Calculated properties

## Pd, ε_biax = -3% in the (110) plane
GFN1-xTB (tight binding) results
atomic volume: 16 Å³ per atom
experiment: unstrained Pd (Fm-3m): volume = 14.71 Å³/atom (diffraction)